DFT results

chalcopyrite cadmium tin arsenide
functional: DFT (PBE)
volume: 29.8 Å³ per atom

HfS3 (P21/m)
functional: PBE+D3(BJ)
volume: 19.8 Å³ per atom

CuAl$_{3}$ (C2/m, #12)
functional: DFT (PBEsol)
volume: 14.7 Å³ per atom

Ta$_{2}$NbC$_{3}$ (Immm, #71)
functional: DFT (PBE)
volume: 11.2 Å³ per atom

YScAl$_{2}$O$_{6}$ (R32, #155)
functional: DFT (PBE)
volume: 10.0 Å³ per atom

alpha-Sn (Fd-3m)
functional: GFN1-xTB (tight binding)
volume: 34.4 Å³ per atom
experimental value: volume = 34.19 Å³/atom (diffraction)

SrZn$_{2}$Sb$_{2}$ (P-3m1, #164)
functional: DFT (PBEsol)
volume: 26.5 Å³ per atom
experimental value: volume = 27.06 Å³/atom (diffraction)

HfZrTaN3 (I4mm)
functional: MACE-MPA-0 (machine-learned potential)
volume: 11.7 Å³ per atom

In$_{2}$GaAl$_{2}$As$_{5}$ (Cm, #8)
functional: MACE-MPA-0+D3(BJ) (machine-learned potential)
volume: 24.9 Å³ per atom

IrCoNiSi$_{6}$ (Imm2, #44)
functional: CHGNet 0.3.0 (machine-learned potential)
volume: 13.7 Å³ per atom

ScTlS$_{2}$ (P6$_{3}$/mmc, #194)
functional: DFT (r2SCAN)
volume: 23.2 Å³ per atom

Mg$_{3}$PbO$_{4}$ (I4mm, #107)
functional: PBE+D3(BJ)
volume: 16.4 Å³ per atom